Mn<sub>2</sub>NiSn (P4/mmm) by RPA@PBEsol (remark: doubtful: it includes the strain energy of another functional's geometry) → E<sub>f</sub> -0.10 eV/atom
ordered Mg<sub>0.4</sub>Cd<sub>0.2</sub>Zn<sub>0.4</sub>Se (I-4m2) by WC → calculated electronic band gap 1.62 eV
ordered PbS<sub>0.5</sub>Se<sub>0.25</sub>Te<sub>0.25</sub> (I-42m), on the lattice of Hg4S2SeTe by HSE06 → calculated electronic band gap 0.00 eV
CoNi<sub>3</sub>Pt<sub>3</sub> (Imm2), on the lattice of CoAu3Ni3 by HISS → magnetization M 0.88 μ_B/atom
CoPt<sub>5</sub> (Amm2) by r²SCAN → magnetization M 0.61 μ_B/atom
wurtzite-derived β-CuGaO<sub>2</sub> by HSE06 → V/N 12.0 Å^3/atom; vs expt.: volume = 11.90 Å³/atom (293 K, diffraction)
Bi<sub>2</sub>MgSn (P4/mmm) by optB88-vdW → E<sub>f</sub> 0.01 eV/atom
C<sub>14</sub>H<sub>8</sub>N<sub>2</sub>Se<sub>3</sub> (Pca2<sub>1</sub>) by HSE06+D3 → calculated E<sub>g</sub>^dir 1.949 eV, hole conductivity effective mass (directional harmonic mean) 3.961 m_0
OSc<sub>4</sub>Zr (C2/c), +4.5% uniaxial strain along [100], other dimensions held by vdW-DF2 → calculated electronic band gap 0.00 eV
TiWV2C4 (C2/m) by HSE06 → electronic density of states near the Fermi level (within about 0.2 eV) 0.314 states/eV per atom
BaPtIrGe2 (I-4m2) by r²SCAN → electronic density of states near the Fermi level (within about 0.2 eV) 0.382 states/eV per atom
Rh2CoPtAl4 (R-3m) by PBEsol → cell parameter a 4.189 Å, unit-cell parameter c 20.55 Å, mass density 9.053 g/cm³, ⟨d<sub>NN</sub>⟩ 2.505 Å, shortest Al–X distance (X in the first shell) 2.471 Å, largest Al–ligand distance in the first coordination shell 3.082 Å
Ba2YAgO4 (P4/mmm), at 10 GPa by HSE06 → calculated electronic band gap 2.92 eV
C<sub>3</sub>Cr<sub>2</sub>Mo<sub>2</sub> (C2/m), +1.5% uniaxial strain along [010], other dimensions held by r²SCAN → ⟨d<sub>NN</sub>⟩ 1.999 Å, shortest C–X distance (X in the first shell) 1.956 Å, largest C–ligand distance in the first coordination shell 2.199 Å
33R-SiC (R3m), +2.4% biaxial strain in the (10-10) plane, other dimensions held by r²SCAN → ⟨d<sub>NN</sub>⟩ 1.900 Å, shortest Si–X distance (X in the first shell) 1.899 Å, largest Si–ligand distance in the first coordination shell 1.936 Å
ScZrTaO6 (P42nm) by PBEsol → effective mass of electrons 1.39 m_0
Ga<sub>3</sub>Zr<sub>2</sub> (Cmcm) by HSE06 → θ<sub>D</sub> from elastic constants 403.4 K
Br<sub>6</sub>GeK<sub>2</sub> (I4/m) by LAK (remark: doubtful) → hole conductivity effective mass (directional harmonic mean) 1.433 m_0
Ge<sub>2</sub>Pb<sub>3</sub>RuY<sub>3</sub> (P-62m) by PBEsol → V/N 23.1 Å^3/atom
AsCu<sub>2</sub>In<sub>4</sub>PSe<sub>4</sub> (C222) by TASK → calculated electronic band gap 0.38 eV
Ti2Co3Ge (P63/mmc), on the lattice of Hf2Co3Ge by PBEsol → electronic density of states near the Fermi level (within about 0.4 eV) 1.317 states/eV per atom
In<sub>4</sub>P<sub>4</sub>TeZn (R3m) by r²SCAN → mass density 4.908 g/cm³, ⟨d<sub>NN</sub>⟩ 2.518 Å, cell parameter a 4.200 Å, unit-cell parameter c 51.57 Å, ⟨d<sub>NN</sub>⟩ (Te site, 4-fold coordination) 2.687 Å
monoclinic Ga2SSeTe (#6) by PET-OMat-S+D3(BJ) (machine-learned potential) → E<sub>f</sub> -0.46 eV/atom
Fe<sub>2</sub>Se<sub>4</sub>Sr (I4/m) by SevenNet-0 (machine-learned potential) → G<sub>VRH</sub> 7.92 GPa, Hill-averaged Young's modulus 20.40 GPa, single-crystal elastic constant C11 31.93 GPa, single-crystal elastic constant C12 19.85 GPa, single-crystal elastic constant C13 0.04 GPa, single-crystal elastic constant C33 41.50 GPa